{"compound": "RbAgF₃", "space_group": "I4/mcm", "system": "Ba_Rb center, 1 in 6", "method": "PBEsol", "cell parameter a [Å]": 6.191, "unit-cell edge length c [Å]": 8.681, "⟨d⟩ from the doped site to its 12 NNs [Å]": 2.964, "relative change in volume per atom [%]": 1.409}
{"compound": "CaBe₂Ge₂", "space_group": "P4/nmm", "method": "LDA", "cell parameter a [Å]": 3.943, "unit-cell edge length c [Å]": 9.659, "crystal density [g/cm3]": 4.498, "mean distance to the closest neighbouring atom [Å]": 2.439, "minimum atomic pair distance r_min [Å]": 2.242, "expt.": "a = 4.02, c = 9.92 Å (diffraction), density 4.21 g/cm³ (CaBe2Ge2 type, X-ray diffraction)"}
{"compound": "PdTa₂S₃Se₃", "space_group": "Cm", "method": "r2SCAN+D3(BJ)", "cell parameter a [Å]": 12.28, "b-axis length [Å]": 3.311, "unit-cell edge length c [Å]": 10.09}
{"compound": "SnSi₂O₆", "space_group": "C2", "system": "In_Sn center, 1 in 4", "method": "PBEsol", "cell parameter a [Å]": 9.289, "b-axis length [Å]": 4.868, "unit-cell edge length c [Å]": 5.694, "⟨d⟩ from the doped site to its 4 NNs [Å]": 2.024, "relative change in volume per atom [%]": 1.304}
{"compound": "InAlAsBi", "space_group": "R3m", "system": "Si substituting for As, 1 in 7", "method": "r2SCAN", "cell parameter a [Å]": 4.390, "unit-cell edge length c [Å]": 21.70, "⟨d⟩ from the doped site to its 4 NNs [Å]": 2.546, "relative change in volume per atom [%]": -0.267}
{"compound": "TiPdGe", "space_group": "P6̄2m", "system": "Sb_Ge center (next to 6 Pd and 3 Ti), 1 in 9", "method": "r2SCAN", "cell parameter a [Å]": 6.619, "unit-cell edge length c [Å]": 3.774, "⟨d⟩ from the doped site to its 9 NNs [Å]": 2.700, "relative change in volume per atom [%]": 2.149}
{"compound": "BaTlSiH", "space_group": "P3m1", "method": "PBEsol", "cell parameter a [Å]": 4.518, "unit-cell edge length c [Å]": 5.234}
{"compound": "TaWMo", "space_group": "Fmm2", "method": "PBEsol", "cell parameter a [Å]": 3.175, "b-axis length [Å]": 4.538, "unit-cell edge length c [Å]": 13.41, "crystal density [g/cm3]": 15.83, "mean distance to the closest neighbouring atom [Å]": 2.713, "minimum atomic pair distance r_min [Å]": 2.688}
{"compound": "Co₂Ni₃Si₁₀", "space_group": "C2/m", "method": "PBE", "cell parameter a [Å]": 6.594, "b-axis length [Å]": 19.10, "unit-cell edge length c [Å]": 3.811}
{"compound": "Cd₂HgS₂Se", "space_group": "P3m1", "system": "Bi_Se center, 1 in 4", "method": "PBE", "cell parameter a [Å]": 4.276, "unit-cell edge length c [Å]": 10.70, "⟨d⟩ from the doped site to its 4 NNs [Å]": 2.858, "relative change in volume per atom [%]": 2.303}
{"compound": "BaAgAs", "space_group": "P6₃/mmc", "method": "PBE", "cell parameter a [Å]": 4.662, "unit-cell edge length c [Å]": 9.084, "expt.": "a = 4.607, c = 8.915 Å (powder XRD)"}
{"compound": "B3 beryllium sulfide", "method": "r2SCAN", "cell parameter a [Å]": 4.869, "expt.": "a = 4.865 Å (sphalerite, 298 K)"}
{"compound": "ZrTi₄N₅", "space_group": "Immm", "method": "PBEsol", "cell parameter a [Å]": 3.027, "b-axis length [Å]": 4.302, "unit-cell edge length c [Å]": 15.14, "crystal density [g/cm3]": 5.941, "mean distance to the closest neighbouring atom [Å]": 2.109, "minimum atomic pair distance r_min [Å]": 2.096}
{"compound": "Sn2Si3C2Ge3", "space_group": "Cm", "method": "r2SCAN", "cell parameter a [Å]": 6.509, "b-axis length [Å]": 3.758, "unit-cell edge length c [Å]": 15.85}
{"compound": "Sn4SeTe3", "space_group": "C2/m", "system": "Al substituting for Sn (next to 2 Se and 4 Te), 25% Al", "method": "PBEsol", "cell parameter a [Å]": 14.43, "b-axis length [Å]": 4.177, "unit-cell edge length c [Å]": 7.556, "⟨d⟩ from the doped site to its 6 NNs [Å]": 2.854, "relative change in volume per atom [%]": -6.534}
{"compound": "TiAsCl", "space_group": "P3m1", "system": "S substituting for Cl, under -1% of biaxial strain in the (0001) plane, 25% S", "method": "PBE+D3(BJ)", "cell parameter a [Å]": 3.422, "unit-cell edge length c [Å]": 5.846, "⟨d⟩ from the doped site to its 3 NNs [Å]": 2.406, "relative change in volume per atom [%]": -1.608}